Calculated properties

Pd4Cu5 (space group I4/mmm), (110) surface, 11.3 Å film | SOGGA | WF 4.84 eV
Cu$_{2}$Hf (space group P6/mmm, hexagonal), (10$\bar{1}$1) surface plane, film thickness 6.7 Å | HSEsol | calculated band gap E$_{g}$ 0.00 eV
ordered ZnS$_{0.625}$Te$_{0.375}$ (space group Cm, monoclinic), neutral Te-site vacancy (V$_{\mathrm{Te}}$) (site 2 of 3), periodic cell with 32 atoms | HSE06 | calculated largest spacing between adjacent energy levels near the Fermi level 1.843 eV | calculated HOMO-LUMO gap 1.843 eV
CoGePtSi (space group Pmc2$_{1}$, orthorhombic) | r²SCAN+SOC | mean density of states in a window of roughly ±0.4 eV centred on E$_{F}$ 0.241 states/eV per atom
GaInO$_{4}$Zn (space group R3m, rhombohedral) | DD-RSH-CAM | calculated largest spacing between adjacent energy levels near the Fermi level 4.241 eV | calculated HOMO-LUMO gap 4.241 eV; vs experiment: GaInO4Zn (R-3m): band gap 3.27 eV (powder, optical gap)
ordered CsNa$_{0.5}$Li$_{1.5}$As (space group Pm, monoclinic), Hg dopant on a Na site (Hg$_{\mathrm{Na}}$), sublattice concentration 1/4 | r2SCAN | cell parameter a 6.917 Å | b lattice parameter 4.617 Å | lattice constant c 7.232 Å | ⟨d⟩ from the doped site to its 6 NNs 2.850 Å | change in average atomic volume 0.335 %
Al$_{7}$CuPt$_{4}$ (space group R3m, rhombohedral), neutral Pt-site vacancy (V$_{\mathrm{Pt}}$) (site 3 of 4), 48-atom supercell, elemental reference states | AM05 (remark: doubtful: it includes the strain energy of another functional's geometry) | formation energy E$_{f}$ 3.29 eV
Cs2NaTbCl6 (space group Fm-3m) | HSE06 (remark: doubtful) | calculated largest spacing between adjacent energy levels near the Fermi level 6.352 eV; vs experiment: Cs2NaTbCl6 (Fm-3m): optical gap 5.08 eV (nanostructure, UV-vis absorption)
Ag$_{3}$Au$_{5}$Ca$_{2}$P$_{4}$ (space group Pm, monoclinic) | r2SCAN (remark: doubtful: the cell and its end members may not have kept one structure) | E$_{mix}$ (ref. CaAg$_{4}$P$_{2}$ and CaAu$_{4}$P$_{2}$, both P42/mnm) -24.64 meV atom⁻¹
RbScTe2 (space group P63/mmc), (11-20) surface, 10.6 Å film | HSE06 | average nearest-neighbour interatomic distance 3.024 Å | distance between the top and bottom atomic planes of the slab 9.737 Å | shortest interatomic distance 2.771 Å
O$_{3}$SnZr (space group R$\bar{3}$, rhombohedral), neutral Sn-site vacancy (V$_{\mathrm{Sn}}$), periodic cell with 40 atoms | optB88-vdW | calculated largest spacing between adjacent energy levels near the Fermi level 2.237 eV | calculated HOMO-LUMO gap 0.032 eV
CN$_{2}$VW$_{2}$ (space group P$\bar{6}$m2, hexagonal), (11$\bar{2}$0) surface plane, film thickness 8.5 Å | r²SCAN+SOC | WF 4.73 eV
HfO$_{8}$SiTi$_{2}$ (space group Cmm2, orthorhombic), (100) surface plane, film thickness 9.6 Å | r2SCAN | EA 6.01 eV
MnPt$_{9}$Zr$_{2}$ (space group P4/mmm, tetragonal) | PBEsol+DMFT | max. long-lived d moment (PM state) 4.221 μB | largest instantaneous d-shell moment m$_{inst}$ 4.292 μB
AgAlSr$_{2}$ (space group P2$_{1}$/m, monoclinic), (010) surface plane, film thickness 4.7 Å | HSE12s | mean density of states in a window of roughly ±0.2 eV centred on E$_{F}$ 0.657 states/eV per atom
L10 CoPt, Li dopant on a Pt site (Li$_{\mathrm{Pt}}$), sublattice concentration 1/16 | r2SCAN | cell parameter a 2.677 Å | lattice constant c 3.720 Å | ⟨d⟩ from the doped site to its 12 NNs 2.643 Å | change in average atomic volume -0.149 %
Ca2SrFeO6 (space group I4/m) | PBEsol | cell volume per atom 12.8 Å³/atom
BiO$_{8}$SbY$_{2}$ (space group Cmmm, orthorhombic), (010) surface plane, film thickness 7.2 Å | HSE06 | calculated band gap E$_{g}$ 2.41 eV
GeVZr (space group I4/mmm, tetragonal) | r²SCAN+SOC | mean density of states in a window of roughly ±0.4 eV centred on E$_{F}$ 0.561 states/eV per atom
AgCu$_{3}$Ru$_{2}$ (space group Amm2, orthorhombic), (010) surface plane, film thickness 3.8 Å | SevenNet-0 (machine-learned potential) | surface energy γ 1.69 J/m2
Ga$_{4}$ScTi$_{2}$ (space group I4/mmm, tetragonal), (101) surface plane, film thickness 8.3 Å | BEEF-vdW | mean density of states in a window of roughly ±0.2 eV centred on E$_{F}$ 0.977 states/eV per atom
IrMg$_{3}$Zn$_{8}$ (space group P3m1, trigonal), neutral Zn-site vacancy (V$_{\mathrm{Zn}}$) (site 3 of 4), 36-atom supercell, elemental reference states | LDA (remark: doubtful: it includes the strain energy of another functional's geometry) | formation energy E$_{f}$ 0.60 eV
InIr$_{2}$Sc (space group P4/mmm, tetragonal), Pd dopant on an Ir site (Pd$_{\mathrm{Ir}}$), sublattice concentration 1/16 | r²SCAN+SOC (remark: doubtful: it includes the strain energy of another functional's geometry) | ΔE$_{sub}$ -0.31 eV
RbKAuP (space group Amm2) | HISS | calculated largest spacing between adjacent energy levels near the Fermi level 1.563 eV | calculated HOMO-LUMO gap 1.563 eV